| compound | symmetry | case | theory | enthalpy of formation [eV/atom] | observed |
|---|---|---|---|---|---|
| B2 GaRh | - | - | PBE | -0.66 | formation enthalpy -146 kJ/mol (give or take 0.024, by direct synthesis calorimetry) |
| Au₂O₄Pd | Immm, No. 71 | - | r2SCAN+rVV10 | -0.30 | - |
| rock-salt CuH | - | - | r2SCAN+rVV10 | 0.24 | CuH (P63mc): formation enthalpy 5.1 kcal/mol (298 K) |
| Cl₆InLi₃ | C2/m, No. 12 | - | r2SCAN+rVV10 | -1.84 | - |
| Br₆K₂Mn | P4/mnc, No. 128 | - | r2SCAN+rVV10 | -1.35 | - |
| Bi4Si3O12 | P-43m | no spin | r2SCAN | -1.88 | - |
| Mo₃V | P4/mmm, No. 123 | - | r2SCAN | -0.10 | - |
| Cl₃Ti | C2/m, No. 12 | - | r2SCAN+rVV10 | -1.98 | Cl3Ti (phase not stated): formation enthalpy -1.868 eV/atom (298 K, reduction equilibria) |
| F₅GeSc | Ama2, No. 40 | - | r2SCAN+rVV10 | -3.35 | - |
| Pb4Fe3O8 | Amm2 | - | r2SCAN+U | -1.43 | - |
| Cs6V2Br5F7 | P4/mmm | - | r2SCAN+U | -2.58 | - |
| BeNi₃Si₂Ti₃ | P6̄2m, No. 189 | - | r2SCAN | -0.68 | - |
| LaH2I | P-3m1 | - | r2SCAN+rVV10 | -1.12 | - |
| Ca₂Fe₂IrO₈ | C2, No. 5 | - | r2SCAN | -1.93 | - |
| OsPtTi₆ | Pm3̄, No. 200 | - | PBE | -0.48 | - |
| BeO | P6₃/mmc, No. 194 | - | PBE | -2.63 | BeO (bromellite, P63mc): formation enthalpy -609.4 kJ/mol, or -3.158 eV/atom (298.15 K) |
| Co₂O₅Sr₂ | Cc, No. 9 | - | r2SCAN+U | -2.11 | - |
| AuCsS₃ | P2₁/m, No. 11 | - | PBEsol | -0.47 | - |
| CuNbS₆W₂ | Amm2, No. 38 | - | PBE | -0.80 | - |
| Li2ZrN2 | P-3m1 | - | HSE06 | -1.22 | - |
| B₂Ni₇Ti₃ | R3̄m, No. 166 | no spin | r2SCAN | -0.38 | - |
| AgBi₂Na₃O₆ | C2, No. 5 | - | r2SCAN | -1.29 | - |
| ahrensite (Fe₂O₄Si) | - | - | r2SCAN+U | -2.19 | formation enthalpy -1471.5 kJ/mol (γ, spinel, 298 K, evaluated from phase equilibrium and calorimetric data) |
| Co₃CrH₃O₈ | Pm, No. 6 | - | r2SCAN | -1.40 | - |
| Au₄La₃Pr₂ | P6₃/mcm, No. 193 | - | r2SCAN | -0.72 | - |
| H₂O₅Sr₃V₂ | I4/mmm, No. 139 | - | r2SCAN | -2.34 | - |
| orthorhombic perovskite CoO₃Y | - | - | r2SCAN | -2.61 | - |
| CoGa₂O₇Sr₂ | P4̄2₁m, No. 113 | - | r2SCAN | -2.21 | - |
| Cu3Au-type Pt₃Zn | - | - | PBE | -0.32 | - |
| IK₅O₆ | Cm, No. 8 | - | PBE | -1.21 | - |
| Ba₃FeN₃ | P6₃/m, No. 176 | - | r2SCAN | -0.74 | - |
| AgCs₂F₆Sc | Fm3̄m, No. 225 | - | r2SCAN | -3.21 | - |